Calculated properties

TlInS2-II(11-20) surface (space group R-3m), 5.8-Å-thick slab | WC | calculated band-gap energy 0.78 eV [experiment: bulk TlInS2 (monoclinic layered, C2/c): band gap 2.23 eV (300 K, optical measurements)]
TiN, neutral Ti monovacancy (V(Ti)), nitrogen-rich, 32 atoms/cell | PBE | energy of formation -0.07 eV
SnSi2CGe2(010) surface (space group Cm), 5.5-Å-thick slab | PBE | surface energy γ 0.81 J/m2
MgZnO2(11-20) surface (space group R-3m), 4.5-Å-thick slab | MACE-MPA-0+D3(BJ) (machine-learned potential) | surface energy γ 2.23 J/m2
Ti3AlC2 (space group P6_3/mmc), Hf incorporated on the Ti sublattice (Hf(Ti)) (3-fold site), 1/24 substitution | r2SCAN+rVV10 | DOS within ~0.4 eV of EF 0.293 states/eV per atom
CoNiSi4 (space group R-3m), neutral antisite Si on the Co sublattice (Si(Co)), supercell of 24 atoms | r2SCAN | DOS within ~0.4 eV of EF 0.237 states/eV per atom
Hf5C2N3(100) surface (space group R-3m), 11.1-Å-thick slab | PET-OMAD-S (machine-learned potential) | surface energy γ 3.68 J/m2
Ti2Ni2GeSi (space group Pmn21) | SevenNet-l3i5 (machine-learned potential) | modulus of rigidity (Hill average) 60.64 GPa | Young's modulus (Voigt–Reuss–Hill average) 161.7 GPa
Al3PAsSb (space group P3m1) | LDA | unit-cell parameter a 4.055 Å | cell parameter along the c axis 9.959 Å
Mo2SeTe3 (space group P2_1/m), atomically thin sheet, 2 monolayers | HSEsol | calculated band-gap energy 1.33 eV
Hg2AsI (space group R3m), atomically thin sheet, 2 monolayers | PBE+D3(BJ) | cleavage energy 0.32 J/m2
K2O (space group P-3) | PBE | unit-cell parameter a 7.041 Å | cell parameter along the c axis 4.525 Å | crystallographic density Dx 2.415 g/cm3 | ⟨dNN⟩ 2.652 Å | shortest interatomic distance d_min 2.636 Å [experiment: K2O (cubic, Fm-3m): density 2.32 g/cm³ (298 K)]
In2AlP3 (space group P3m1), neutral P monovacancy (V(P)) (next to 3 Al and 1 In), 24 atoms per supercell, pure elements as reference | SevenNet-l3i5 (machine-learned potential) | energy of formation 3.53 eV
Hf2Ti3N5 (space group I4/mmm), O incorporated on the N sublattice (O(N)) (next to 1 Hf and 5 Ti), doped with 20% oxygen | PBEsol | unit-cell parameter a 3.078 Å | cell parameter along the c axis 21.67 Å | avg. dopant–NN distance (6 neighbors) 2.175 Å | relative change in mean atomic volume 0.245 %
Ga (space group Cmce), (001) surface, 4.6 Å film | PBE | DOS within ~0.2 eV of EF 0.466 states/eV per atom
alpha-SnO (space group P4/nmm), sheet, 1 layer | LDA | heat of formation -1.38 eV/atom
Bi2SbTe3 (space group P3m1), neutral Sb monovacancy (V(Sb)) (site 2 of 2), 36 atoms per supercell, pure elements as reference | PBE+D3(BJ) | energy of formation 1.76 eV
Zr2CN (space group P4/mmm) | LDA (remark: doubtful: it includes the strain energy of another functional's geometry) | heat of formation -1.65 eV/atom
CoNiGe2(010) surface (space group Pmc2_1), 11.9-Å-thick slab | PBEsol (remark: doubtful: it includes the strain energy of another functional's geometry) | surface energy γ 1.99 J/m2
TiNb2TaSi4 (space group Pmm2), neutral Ti-on-Nb antisite (next to 6 Si and 4 Ti), 32-atom cell, from the pure elements | optB88-vdW (remark: doubtful: it includes the strain energy of another functional's geometry) | energy of formation -0.26 eV
wurtzite MgTe (space group P6_3mc), Ga incorporated on the Mg sublattice (Ga(Mg)), 1/18 substitution | PBE (remark: doubtful) | net magnetic moment of the simulation cell (spin only) 0.499 μ_B | highest spin moment of any atom 0.112 μ_B
hexagonal InGaO3 (space group P63/mmc), (10-10) surface, 11.5 Å film | HSE06 | E_vac − E_CBM 4.47 eV
In3Al2AsSb4(11-20) surface (space group R3m), 8.9-Å-thick slab | PBEsol | E_vac − E_VBM 4.80 eV
Ge11Si (space group P3m1), neutral Si-on-Ge antisite (site 7 of 11), 36-atom cell | GFN1-xTB (tight binding) | calculated energy gap between occupied and unoccupied states 0.000 eV